- NbSi6TaV (space group P2, no. 3): DFT (PBE) formation energy per atom -0.49 eV/atom
- CaCl2-type platinum dioxide, +2.4% (001) biaxial strain, out-of-plane dimension fixed: PET-OMat-S (machine-learned potential) (remark: without LO-TO splitting) highest-frequency Γ mode without LO–TO splitting 617 1/cm [measured: unstrained PtO2 (α, P-3m1): highest zone-centre phonon = 560 cm⁻¹ (Eg, highest of Raman-active modes only, Raman scattering)]
- Al3N8Ta3 (space group R-3m, no. 166): DFT (PBE) volume per atom 11.0 Å³/atom
- Hf2SnGeO8 (space group Immm), -1.6% biaxial strain in the (001) plane: r2SCAN+rVV10 electron band mass 0.39 m_e
- ordered InGa0.5Al0.5O3 (space group P-6m2, no. 187), P = 9 GPa: DFT-LDA theoretical bandgap energy 1.85 eV
- Cr2AuO4 (space group Fd-3m): PBE+U length of lattice vector a 8.763 Å
- BGa3N8Sb4 (space group Pm, no. 6): DFT (PBEsol) (remark: doubtful: it includes the strain energy of another functional's geometry) formation energy per atom 0.01 eV/atom
- BiFeO3 (space group P4mm): LAK (remark: not the ground state) highest spin magnetic moment among all atomic sites 4.097 Bohr magnetons [measured: BiFeO3 (rhombohedrally distorted perovskite, R3c): ordered moment = 4.11 μB (single crystal, for Fe)]
- AlB5N6 (space group P-6m2, no. 187), P = 0.5 GPa: CHGNet 0.3.0+D3(BJ) (machine-learned potential) volume per atom 9.7 Å³/atom
- Co3Te4 (space group Fd-3m, no. 227): PW91 electronic DOS in a window of about ±0.4 eV centered on the Fermi energy 0.709 states/eV per atom
- gallium arsenide (GaAs) (space group R-3m, no. 166): GFN1-xTB (tight binding) polycrystalline shear modulus in the Voigt-Reuss-Hill approximation 25.72 GPa, Young's modulus (Voigt–Reuss–Hill average) 65.83 GPa, elastic tensor component C11 74.51 GPa, elastic tensor component C12 27.99 GPa, elastic tensor component C13 32.29 GPa, elastic tensor component C33 129.6 GPa [measured: GaAs (F-43m): shear modulus = 48.7 GPa, Young's modulus = 123 GPa]
- MgAlCH (space group P4/mmm, no. 123), uniaxial strain ε = -0.75% along [110]: SevenNet-0 (machine-learned potential) (remark: doubtful: it relaxed to a cell whose proportions differ from the given one's by over 8%; without LO-TO splitting) highest-frequency Γ mode without LO–TO splitting 1148 1/cm
- BiLaO6ScTi (space group Pm, no. 6), P = 4 GPa: RPBE (remark: doubtful) electronic DOS in a window of about ±0.2 eV centered on the Fermi energy 0.044 states/eV per atom
- Ag4Br3Cl (space group Pm-3m): hybrid DFT (HSE06) theoretical smallest valence-to-conduction band gap at the same k-point 3.865 eV
- ordered Sn0.75Si0.25 (space group P-4m2, no. 115): SevenNet-0 (machine-learned potential) elastic tensor component C44 16.52 GPa, VRH Poisson's ratio 0.362, empirical Vickers hardness estimate 2.202 GPa, longitudinal wave speed cL in a polycrystal 3.666 km/s, transverse wave speed cT in a polycrystalline solid 1.703 km/s, Debye temperature from elastic constants 180.4 K
- RbO4I (space group F-43m): AM05 bulk elastic modulus 9 GPa
- GaB4N3P2 (space group R3m): r2SCAN+rVV10 (remark: doubtful: the gap is so narrow that the bands may be inverted) hole conductivity effective mass (directional harmonic mean) 0.359 m_e
- RhS4Ta, sheet: DFT (PBEsol) average distance from each atom to its closest neighbor 2.369 Å, geometric thickness (center to center of the outermost atoms) 3.247 Å, length of lattice vector a 3.424 Å, unit cell dimension b 11.25 Å, average nearest-neighbor distance at the 3-coordinate S site 2.413 Å
- Ru2PtNi (space group P3m1), -1.5% biaxial strain in the (0001) plane: DFT (r2SCAN) volume per atom 13.2 Å³/atom
- AgDyO2 (space group I41/amd, no. 141): DFT (r2SCAN) electronic density of states at the Fermi level N(EF) 1.242 states/eV per atom, spin polarisation near the Fermi level -99.04 %, highest spin magnetic moment among all atomic sites 4.870 Bohr magnetons
- Ag2H6Li (space group P321, no. 150), +1.5% biaxial strain parallel to (10-10): DFT (PBEsol) theoretical bandgap energy 0.00 eV
- FeMnPd9Pt (space group P3m1, no. 156): MACE-MPA-0 (machine-learned potential) formation energy per atom -0.13 eV/atom
- alpha-Sn2P2O7 (space group P21/c), -1% biaxial strain in the (001) plane: DFT (PBEsol) E(ε) − E(0) 1.190 meV/atom, average in-plane stress (tensile positive) -0.868 GPa
- ReSe3TeW (space group P3m1, no. 156): DFT-LDA electronic DOS in a window of about ±0.2 eV centered on the Fermi energy 0.576 states/eV per atom, highest spin magnetic moment among all atomic sites 0.003 Bohr magnetons
- MoSe6W2, sheet: GFN1-xTB (tight binding) electron band mass 0.58 m_e
- CsCl-type LaMg: WC bulk elastic modulus 37 GPa
- HfPtS4 (space group P2/m, no. 10): r2SCAN+rVV10 (remark: doubtful: it includes the strain energy of another functional's geometry) formation energy per atom -1.11 eV/atom
- WSSe, sheet, -1.5% biaxial strain in its plane: CHGNet 0.3.0 (machine-learned potential) E(ε) − E(0) 5.727 meV/atom, average in-plane stress (tensile positive) -1.926 N/m
- Ba2O6PbRu (space group P4/mmm, no. 123): hybrid DFT (HSE06) theoretical bandgap energy 0.00 eV
- Al3LaPt (space group I4mm, no. 107): DFT (PBE) (remark: without LO-TO splitting) highest-frequency Γ mode without LO–TO splitting 327 1/cm
- Sn3PbSeS3 (space group Pm-3m): SevenNet-l3i5 (machine-learned potential) volume per atom 26.1 Å³/atom
- HfMnSi2 (space group Immm, no. 71): DFT (PBE) highest spin magnetic moment among all atomic sites 1.440 Bohr magnetons